DFT results

formula & symmetry & method & remark & highest Γ-point phonon frequency [cm⁻¹] & measured \\
\hline
rhombohedral SrAg$_2$Sn$_2$Te$_4$ & #166 & r2SCAN+rVV10 & without LO-TO splitting & 149 & - \\
orthorhombic LiSrN & #62 & r2SCAN+rVV10 & without LO-TO splitting & 597 & - \\
cubic K$_2$ScReO$_6$ & #225 & r²SCAN & without LO-TO splitting & 894 & - \\
cubic AcBiF$_6$ & #200 & r²SCAN & without LO-TO splitting & 526 & - \\
Na5Li4Ta3S12 & P2/c & r²SCAN & without LO-TO splitting & 411 & - \\
tetragonal ZnCl$_2$ & #137 & r2SCAN+D4 & without LO-TO splitting & 315 & - \\
NaSnP & R3m & r2SCAN+rVV10 & without LO-TO splitting & 317 & - \\
tetragonal Mg$_2$SnGeP$_4$ & #82 & r²SCAN & without LO-TO splitting & 381 & - \\
high-pressure δ-V$_2$O$_5$ & - & r²SCAN & without LO-TO splitting & 966 & V2O5 (layered V2O5 (PDF 41-1426), Pmmn): highest zone-centre phonon = 996 cm⁻¹ (powder, operando Raman spectroscopy) \\
orthorhombic Ba$_3$In$_2$N$_4$ & #52 & r²SCAN & without LO-TO splitting & 540 & - \\
Ba2BiNbO6 & R-3 & r2SCAN+rVV10 & without LO-TO splitting & 761 & - \\
triclinic CsZnI$_3$ & #2 & r²SCAN & without LO-TO splitting & 204 & - \\
cubic Mg$_2$Si & - & r2SCAN+rVV10 & without LO-TO splitting & 287 & highest zone-centre phonon = 266.9 cm⁻¹ (300 K, infrared-active TO mode) \\
monoclinic K$_3$ScCl$_6$ & #14 & r2SCAN+rVV10 & without LO-TO splitting & 359 & - \\
monoclinic YTiNbO$_6$ & #14 & r²SCAN & without LO-TO splitting & 864 & - \\
tetragonal GaPO$_4$ & #82 & r²SCAN & without LO-TO splitting & 1063 & - \\
rhombohedral HoBiCd$_2$O$_6$ & #146 & GGA-PBEsol & without LO-TO splitting & 622 & - \\
CsLi2Sb & Fm-3m & HSE06 & without LO-TO splitting & 188 & - \\
orthorhombic RbBiCl$_3$F & #51 & r2SCAN+rVV10 & without LO-TO splitting & 247 & - \\
trigonal BeAs$_2$O$_6$ & #162 & r²SCAN & without LO-TO splitting & 727 & - \\
monoclinic TbInTa$_2$O$_8$ & #3 & r²SCAN & without LO-TO splitting & 820 & - \\
tetragonal Cs$_2$HgO$_2$ & #139 & r²SCAN & without LO-TO splitting & 611 & - \\
rhombohedral IO$_3$ & #148 & r²SCAN & without LO-TO splitting & 694 & - \\
trigonal BaCa$_2$GeF$_2$ & #164 & r²SCAN & without LO-TO splitting & 370 & - \\
trigonal Ga$_6$S$_7$ & #156 & r²SCAN & without LO-TO splitting & 450 & - \\
hexagonal Ac$_3$CuGeO$_7$ & #173 & r²SCAN & without LO-TO splitting & 742 & - \\
Rb3TlCl4 & P4/mmm & r2SCAN+rVV10 & without LO-TO splitting & 168 & - \\
Cs2BiReO6 & C2/c & r²SCAN & without LO-TO splitting & 993 & - \\
CsNaLi3Cl5 & Pmc21 & r²SCAN & without LO-TO splitting & 445 & - \\
tetragonal Li$_2$SrHfF$_8$ & #82 & r²SCAN & without LO-TO splitting & 524 & - \\
monoclinic NiRuP$_4$ & #4 & r²SCAN & without LO-TO splitting & 494 & - \\
scheelite-type SmVO$_4$ & - & r²SCAN & without LO-TO splitting & 852 & SmVO4 (I41/amd): highest zone-centre phonon = 877 cm⁻¹ (Raman) \\